Q: What does HSE06 give for CsNaSeF6 [P312, trigonal] (-2% biaxial strain in the (0001) plane)?
A: The calculated lowest direct band-gap energy E_dir is 5.918 eV.

Q: What does HSE06+D3(BJ) give for HfZrSeTe3 [Cm, monoclinic]?
A: The near-Fermi-level density of states (DOS, window half-width ≈ 0.4 eV) is 0.143 states/eV per atom.

Task: estimate the HSE06 result for Rh3CoGa2 [P-3m1, trigonal].
Answer: calculated band-gap energy 0.0 eV

Q: What does r²SCAN give for Ba2RuInO6 [Fm-3m] (+1.5% biaxial strain in the (111) plane, other dimensions held) (remark: not the ground state)?
A: The net spin moment is 0.3 μB per atom.

Q: What does PBEsol give for Mg2AlGa3O8 [R-3m, rhombohedral]?
A: The calculated band-gap energy is 3.5 eV.

Task: estimate the PBEsol result for ilmenite CdSnO3 [R-3] (-1.5% uniaxial strain along [11-20]) (remark: without LO-TO splitting).
Answer: highest optical phonon frequency at Γ 601 cm^-1

Q: What does r²SCAN+SOC give for NbNiPt [C2/c, monoclinic]?
A: The calculated band-gap energy is 0.0 eV.

Q: What does HSE06 give for K4Na3LiS2Se2 [Fmm2, orthorhombic]?
A: The calculated band-gap energy is 3.3 eV.

Q: What does PBEsol give for YAlWSe6 [P312, trigonal]?
A: The near-Fermi-level density of states (DOS, window half-width ≈ 0.2 eV) is 0.237 states/eV per atom.

Measurements on unstrained Rb2SnCl6 (Fm-3m) find an optical gap of 4.42 eV (powder, diffuse reflectance).
Task: estimate the PBEsol result for vacancy-ordered double perovskite Rb2SnCl6 [Fm-3m] (-1% uniaxial strain along [001]).
Answer: calculated lowest direct band-gap energy E_dir 2.416 eV

In the lab, GaAl2N3 (alloy, P63mc) shows a band gap of 4.87 eV (film, optical transmittance and reflectance).
Q: What does DD-RSH-CAM give for GaAl2N3 [P4/nmm, tetragonal] (-1.2% biaxial strain in the (110) plane)?
A: The calculated band-gap energy is 4.4 eV.

Q: What does PBEsol give for AuCaBi [F-43m, cubic]?
A: The near-Fermi-level density of states (DOS, window half-width ≈ 0.2 eV) is 0.123 states/eV per atom.